First-principles data

We ran PBEsol+DMFT on Fe2CoNiGe8 (Immm) and found that its theoretical Eg is 0.00 eV. We ran PBEsol on LiBGeO4 (I-4) (+0.5% (110) biaxial strain) and found that its volume is 10.1 Å^3/atom. In the lab, unstrained LiBGeO4 (I-4) shows a volume of 9.99 Å³/atom (diffraction). When Sn4Ni3 (C2/m) is calculated with r2SCAN, the DOS near EF (about ±0.2 eV) is 0.397 states/eV per atom. We ran PET-MAD-S 1.6+D3(BJ) (machine-learned potential) on BaAsTe2F (C2/m) (remark: doubtful: it relaxed to a cell whose proportions differ from the given one's by over 8%) and found that its formation energy is -1.66 eV per atom. When IrBaK2O4 (I-4m2) (-2% (001) biaxial strain) is calculated with r2SCAN, the largest atomic spin magnetic moment is 1.665 Bohr magnetons, the energy difference ΔE with respect to the unstrained lattice is 9.619 meV/atom and the average of the two in-plane principal stresses (tension taken as positive) is -4.320 GPa. We ran MACE-MPA-0 (machine-learned potential) on ordered GeTe0.75Se0.25 (Pm-3m) and found that its bulk modulus B0 is 52 GPa. We ran r2SCAN on In2Au4Ca (I4/mmm) (-2% (100) biaxial strain) and found that its lattice parameter c is 5.650 Å, its ρ is 12.32 g/cm3, its mean distance to the closest neighbouring atom is 2.825 Å, its shortest bond length from Au to its first coordination sphere is 2.782 Å and its strain component in the direction normal to (100) is 2.094 %. We ran r2SCAN on MoFePb2O6 (I4/m) and found that its DOS near EF (about ±0.2 eV) is 0.202 states/eV per atom, its degree of spin polarisation around EF is -100 % and its largest atomic spin magnetic moment is 3.927 Bohr magnetons.